orthorhombic V2WGe6 [C222]
functional: r2SCAN
remark: doubtful: it includes the strain energy of another functional's geometry
formation energy from the elements: -0.04 eV atom⁻¹

rhombohedral ordered PbS0.75Se0.25 [R-3m], (0001) plane strained biaxially by -4.5%
functional: PBEsol
lattice parameter a: 4.019 Å
unit-cell edge length c: 43.25 Å
density: 8.266 g/cm^3
average distance from each atom to its closest neighbor: 2.928 Å
d_min(Se–first shell): 2.999 Å
largest Se–ligand distance in the first coordination shell: 2.999 Å

monoclinic ordered Ga1.5Al0.5O3 [Cm]
functional: LDA
average volume per atom: 10.0 Å^3/atom

tetragonal La2MnHfO6 [P4/mmm], at a pressure of 6 GPa
functional: PBEsol
net magnetization: 0.25 μB/atom

tetragonal ordered InP0.5As0.5 [P-4m2]
functional: HSE06
theoretical bandgap: 0.42 eV

monoclinic PtPdGeSi [P21/m]
functional: MACE-MPA-0 (machine-learned potential)
remark: without LO-TO splitting
maximum zone-center phonon frequency (no LO-TO splitting): 314 1/cm

NaLaTi2O6 [P4/mmm]
functional: MACE-MPA-0 (machine-learned potential)
average volume per atom: 12.0 Å^3/atom

trigonal ordered AlTe0.25Se0.25S0.5 [P3m1], under biaxial strain of +1.5% in the (0001) plane, other dimensions fixed
functional: PBE+D3(BJ)
remark: without LO-TO splitting
maximum zone-center phonon frequency (no LO-TO splitting): 459 1/cm

trigonal ordered InSe0.75S0.25 [P3m1]
functional: PET-OMAD-S+D3(BJ) (machine-learned potential)
elastic constant C44: 12.55 GPa

Sc2Se3 [Pnma], +1% biaxial strain in the (100) plane
functional: PBE
total energy per atom referenced to zero strain: 1.518 meV/atom
half-trace of the in-plane stress tensor (compression negative): 1.185 GPa

hexagonal LiO [P63/mmc], -1.5% biaxial strain in the (0001) plane
functional: PBEsol
total energy per atom referenced to zero strain: 3.242 meV/atom
half-trace of the in-plane stress tensor (compression negative): -3.694 GPa

HfVS4 [P21/m]
functional: PBEsol
remark: without LO-TO splitting
maximum zone-center phonon frequency (no LO-TO splitting): 359 1/cm

tetragonal perovskite PbTiO3, uniaxial strain ∥ [001]: +3.6%
functional: SevenNet-l3i5 (machine-learned potential)
total energy per atom referenced to zero strain: 1.904 meV/atom
tension-positive uniaxial stress: 1.236 GPa

trigonal HfSi3C4 [P3m1]
functional: LDA
remark: doubtful: it includes the strain energy of another functional's geometry
formation energy from the elements: -0.09 eV atom⁻¹

Ta3NbFe2C [Fd-3m]
functional: PBE
formation energy from the elements: -0.31 eV atom⁻¹

trigonal ordered AlHf0.5Zr0.5Si [P-3m1]
functional: PBE
average volume per atom: 16.9 Å^3/atom

rhombohedral KLuS2 [R-3m], (10-10) plane strained biaxially by -3%
functional: r2SCAN
total energy per atom referenced to zero strain: 15.43 meV/atom
half-trace of the in-plane stress tensor (compression negative): -3.482 GPa

Cd4SSeTe2 [Pm], at 0.5 GPa
functional: PW91
electron effective mass: 0.05 m₀

Li2P3 [C2/m]
functional: SevenNet-l3i5 (machine-learned potential)
formation energy from the elements: -0.37 eV atom⁻¹

monoclinic ordered Sn0.1Si0.4Ge0.5 [Cm], uniaxial strain ∥ [001]: +1.5%
functional: LDA
average volume per atom: 22.0 Å^3/atom

tetragonal ordered Sc0.8In0.2N [I4/mmm]
functional: PBEsol0
theoretical E_g^dir: 1.911 eV

trigonal ordered MgSe0.75Te0.25 [P3m1]
functional: r2SCAN
m_h* (harmonic average over directions): 0.546 m₀

trigonal MoSeTe [P3m1], +4.5% shear, axes [11-20] and [0001]
functional: rev-vdW-DF2
average distance from each atom to its closest neighbor: 2.607 Å
d_min(Te–first shell): 2.715 Å
largest Te–ligand distance in the first coordination shell: 2.724 Å

tetragonal ordered PbZr0.5Ti0.5O3 [P4mm], (001) plane strained biaxially by -1.2%
functional: PBEsol
perpendicular strain ε_⊥ along the (001) normal: 2.396 %

cubic SrCd3O4 [Pm-3m]
functional: PBE
average volume per atom: 14.5 Å^3/atom

tetragonal SbO2F [P4/mmm]
functional: LDA
density of states within about 0.2 eV of the Fermi energy: 0.129 states/eV per atom

orthorhombic H2TeO4 [P212121], under biaxial strain of -2.25% in the (001) plane, other dimensions fixed
functional: rev-vdW-DF2
total energy per atom referenced to zero strain: 3.345 meV/atom
half-trace of the in-plane stress tensor (compression negative): -1.581 GPa

Fe3Co10Mn [P3m1]
functional: PET-OMat-S (machine-learned potential)
average volume per atom: 10.7 Å^3/atom

tetragonal Cd3SSe2 [I-4m2]
functional: Stillinger-Weber (force field)
K_0: 56 GPa

trigonal AlBP2 [P-3m1], at a pressure of 2 GPa
functional: PBE
density of states within about 0.2 eV of the Fermi energy: 0.292 states/eV per atom

FeSi-type RuSi
functional: HSE06@PBE
theoretical bandgap: 0.53 eV
experiment: band gap 0.26 eV (electrical transport)

WZ InAs
functional: r2SCAN
elastic constant C44: 23.29 GPa
Voigt-Reuss-Hill Poisson ratio ν_VRH: 0.288
Vickers hardness H_V from an empirical formula: 4.289 GPa
longitudinal acoustic velocity (polycrystalline average): 4.156 km s⁻¹
transverse elastic wave velocity in the polycrystal: 2.267 km s⁻¹
θ_D from elastic constants: 246.4 K
experiment: InAs (F-43m): Poisson's ratio 0.28 (polycrystal), longitudinal speed of sound 4.2 km/s, transverse speed of sound 2.35 km/s; InAs (cubic, F-43m): Debye temperature 248 K (300 K); InAs (sphalerite, F-43m): microindentation hardness 330 kgf/mm², or 3.24 GPa